Calculated properties

ThCu2Ge2 in I4/mmm, #139 / r²SCAN+rVV10 / cell volume per atom 17.4 Å³/atom
tetradymite-type Bi2Te2Se / r²SCAN+D4 / cell volume per atom 33.4 Å³/atom
Ca2PCl in C2/c, #15 / r²SCAN+rVV10 / cell volume per atom 24.7 Å³/atom
BaLaYMgPo5 in Cmc21 / r²SCAN+rVV10 / cell volume per atom 36.2 Å³/atom
AuZr3N2 in Cmcm, #63 / DFT-r2SCAN / cell volume per atom 14.7 Å³/atom
SrLu4Rh5 in P4/mmm, #123 / DFT-PBE / cell volume per atom 19.9 Å³/atom
Mg2Hf2Pd in I4/mmm, #139 / DFT-PBEsol / cell volume per atom 19.9 Å³/atom
ZrCu2 in I4/mmm, #139 / DFT-r2SCAN / cell volume per atom 15.2 Å³/atom
K2Zn2O3 in P2_1/c, #14 / DFT-r2SCAN / cell volume per atom 14.8 Å³/atom
Re4Te3Se5 in P1 / r²SCAN+rVV10 / cell volume per atom 23.1 Å³/atom
6R-PbI2 in R-3m / r²SCAN+rVV10 / cell volume per atom 42.6 Å³/atom; vs measured: volume 41.84 Å³/atom (diffraction)
Cs2SnCl4 in I4/mmm / r²SCAN+rVV10 / cell volume per atom 37.0 Å³/atom
CaTbAl4 in F-43m, #216 / DFT-r2SCAN / cell volume per atom 20.5 Å³/atom
Cs3Cd2Cl2F5 in I4/mmm, #139 / DFT-r2SCAN / cell volume per atom 22.7 Å³/atom
TaVO2(PO4)2 in P4/n, #85, spin-unpolarized / DFT-r2SCAN / cell volume per atom 11.5 Å³/atom
K3AlO3 in C2/m / DFT-r2SCAN / cell volume per atom 17.1 Å³/atom
KW2P3 in P6_3/mmc, #194 / DFT-PBE / cell volume per atom 18.1 Å³/atom
Li3Pt2 in R-3m / DFT-PBE / cell volume per atom 14.7 Å³/atom
Ba2ZnO3 in Immm, #71 / DFT-r2SCAN / cell volume per atom 17.6 Å³/atom; vs measured: Ba2ZnO3 (C2/c): volume 17.36 Å³/atom (diffraction)
RaBaO2 in P-3m1, #164 / DFT-r2SCAN / cell volume per atom 22.4 Å³/atom
hexagonal Hg2NBr / r²SCAN+rVV10 / cell volume per atom 26.8 Å³/atom
ZnBeF4 in Cmcm / DFT-r2SCAN / cell volume per atom 10.9 Å³/atom
Zr3Mo2Si3 in P6_3/mcm, #193 / DFT-r2SCAN / cell volume per atom 17.0 Å³/atom
AgBiW2O8 in I-4 / DFT-r2SCAN / cell volume per atom 13.5 Å³/atom